Computed values

## trigonal LuF₃ in P3̄m1, trigonal, -2.4% [0001] uniaxial strain
SevenNet-0 (machine-learned potential) results
cell volume per atom: 13.5 Å³ per atom

## trigonal ordered Si₀.₅Ge₀.₅ in P3̄m1, trigonal, (0001) biaxial strain, ε = +4.5%
Tersoff (force field) results
lowest ω_opt(Γ) (< 0 if imaginary): 56.03 cm^-1

## rhombohedral SnPbS₂ in R3̄m, rhombohedral
PBE results
cell volume per atom: 26.0 Å³ per atom

## orthorhombic NbTaSe₅ in Imma, orthorhombic
MACE-MPA-0 (machine-learned potential) results
polycrystalline shear modulus in the Voigt-Reuss-Hill approximation: 22.98 GPa
E_VRH: 59.42 GPa

## hexagonal ordered Ba₀.₅Sr₀.₅PtO₃ in P6̄m2, hexagonal
PBEsol results
E_form: -1.58 eV atom⁻¹

## K2PtF6 in P-3m1
PET-MAD-S 1.6+D3(BJ) (machine-learned potential) results
E_form: -2.42 eV atom⁻¹
expt.: formation enthalpy -2055 kJ/mol, or -2.367 eV per atom (at 298 K, by solution calorimetry)

## monoclinic WNb₃O₈ in P2/m, monoclinic, -2% [010] uniaxial strain
PBEsol results
distance from oxygen to the furthest atom in its first coordination sphere: 2.071 Å
average lateral strain: 0.537 %

## trigonal BiAuNF in P3m1, trigonal
PET-MAD-S 1.6 (machine-learned potential) results
remark: doubtful: it includes the strain energy of another functional's geometry
E_form: 0.13 eV atom⁻¹

## chalcopyrite InCuSe₂, +2.25% [110] uniaxial strain
PBE results
elastic strain energy: 2.256 meV/atom
σ (uniaxial, tension positive): 1.303 GPa

## orthorhombic Ge₂ZrNbO₆ in Amm2, orthorhombic
PBE results
N(E) within ~0.2 eV of EF: 0.345 states/eV per atom

## GeSiCSn in Pmm2
PBE+D3 results
cell volume per atom: 18.4 Å³ per atom

## rock-salt ScN in Fm3̄m, cubic
PBE results
θD from the mean sound velocity: 878.1 K
expt.: Debye temperature 721 K

## trigonal ordered Cd₀.₅Zn₀.₅S in P3m1, trigonal, +2% [0001] uniaxial strain
PBEsol results
electron effective mass: 0.14 m_0

## trigonal PbSi₃C₄ in P3m1, trigonal
PET-OMat-S (machine-learned potential) results
E_form: 0.37 eV atom⁻¹

## tetragonal perovskite TiPbO₃
HSE06 results
calculated smallest direct gap: 3.815 eV

## rhombohedral ordered In₀.₅Al₀.₅P in R3m, rhombohedral, (0001) biaxial strain, ε = +2%
vdW-DF-cx results
hole effective mass (harmonic mean over directions): 0.287 m_0

## rhombohedral KNCO in R3m, rhombohedral
HSE06 results
calculated bandgap: 5.78 eV

## rhombohedral Sc₃GaO₆ in R3̄, rhombohedral, under 3 GPa pressure
HSE06 results
calculated bandgap: 6.09 eV

## orthorhombic TlAgTe in Pnma, orthorhombic, (001) biaxial strain, ε = -0.8%
PBE results
calculated smallest direct gap: 0.677 eV

## hexagonal CaTe in P6₃/mmc, hexagonal
r2SCAN0 results
calculated bandgap: 3.72 eV
expt.: CaTe (Fm-3m): optical gap 4.1 eV

## rhombohedral ScInO₃ in R3m, rhombohedral
SCAN results
calculated bandgap: 0.00 eV

## trigonal Ge₂SbScO₅ in P3m1, trigonal
SevenNet-0 (machine-learned potential) results
remark: doubtful: it includes the strain energy of another functional's geometry
E_form: -1.59 eV atom⁻¹

## tetragonal SnZrBa₂O₆ in P4/mmm, tetragonal
rigid-ion Morse (force field) results
polycrystalline shear modulus in the Voigt-Reuss-Hill approximation: 99.12 GPa
E_VRH: 248.3 GPa
elastic modulus C11: 325.0 GPa
elastic modulus C12: 88.82 GPa
elastic modulus C13: 90.39 GPa
elastic modulus C33: 315.1 GPa

## monoclinic CdSnGe₂N₄ in Cm, monoclinic
LDA results
E_form: -0.15 eV atom⁻¹

## trigonal Hg₃SeTe₂ in P3m1, trigonal
PET-OMat-S (machine-learned potential) results
cell volume per atom: 34.9 Å³ per atom

## monoclinic ordered Sc₀.₆Ga₀.₄N in C2/m, monoclinic
MACE-MPA-0 (machine-learned potential) results
remark: without LO-TO splitting
maximum zone-center phonon frequency (no LO-TO splitting): 591 cm^-1

## CdMnCl₄, nanosheet, using the MgCdCl₄ cell parameters
HSE06 results
ionization potential (IP): 7.82 eV

## cubic perovskite AlYO₃
PBEsol results
bulk modulus B: 216 GPa
expt.: AlYO3 (Pnma): bulk modulus 192 GPa (isothermal equation of state from diffraction to 8.8 GPa)

## triclinic TaAlO₄ in P1, triclinic, Cm ordered phase, 62% dissimilar pairs
PBEsol results
cell volume per atom: 12.4 Å³ per atom
expt.: TaAlO4 (C2/m): volume 11.73 Å³/atom (diffraction)

## orthorhombic ordered LiTa₀.₅Nb₀.₅O₃ in Pmm2, orthorhombic
PBEsol results
volumetric mass density: 5.163 g/cm3
average nearest-neighbour interatomic distance: 1.935 Å
length of lattice vector a: 3.913 Å
lattice parameter b: 7.826 Å
cell length c: 4.030 Å
average distance from the Li site to its 12 nearest neighbors: 2.686 Å

## C36 Co₂Ta in P6₃/mmc, hexagonal
MACE-MPA-0 (machine-learned potential) results
E_form: -0.22 eV atom⁻¹

## ScMo2Cr in P2/m, -1% biaxial strain in the (100) plane
PBEsol results
cell volume per atom: 15.1 Å³ per atom